Formula & Space group & Case & experiment & Method & Theoretical band gap [eV] \\
\hline
MnO & R-3m & -1.2% (0001) biaxial strain & unstrained MnO (Fm-3m): band gap 3.6 eV & PBEsol+U & 1.91 \\
CoNiAgSb4 & C2/m & +1% biaxial strain in the (010) plane & - & AM05 & 0.00 \\
Hf2NbTe6 & P-31c & - & - & r2SCAN+D3(BJ) & 0.00 \\
V5Ge & P-62m & - & - & OFR2 & 0.00 \\
Ti4InSiC2 & P-6m2 & - & - & HSE12s & 0.00 \\
B4NP2As & P3m1 & at 7.5 GPa & - & HSE03+SOC & 0.42 \\
NaIn2Cl3 & Immm & - & - & HISS+SOC & 2.51 \\
CoPd4Ga5 & P4/mmm & at the lattice parameters of CoPd4Al5 & - & r2SCAN & 0.00 \\
ordered ZnS0.8Te0.2 & I-4 & - & - & r2SCAN & 2.38 \\
Hg2Ge2PAs3 & C2 & +1% biaxial strain in the (001) plane, other dimensions held & - & LDA & 0.00 \\
ScBiO4 & Cmmm & +1% biaxial strain in the (010) plane & - & SCAN & 0.39 \\
Cr2NbWN4 & P3m1 & - & - & PBEsol & 0.00 \\
Ga2In2As3Sb & P3m1 & - & - & HSE06 & 0.00 \\
In2GaSe2S & P3m1 & at 0.5 GPa & - & r2SCAN+D3(BJ) & 0.97 \\
CsScZnF6 & P312 & - & - & HSE06 & 7.87 \\
CaLi2Al & P63/mmc & - & - & r2SCAN & 0.00 \\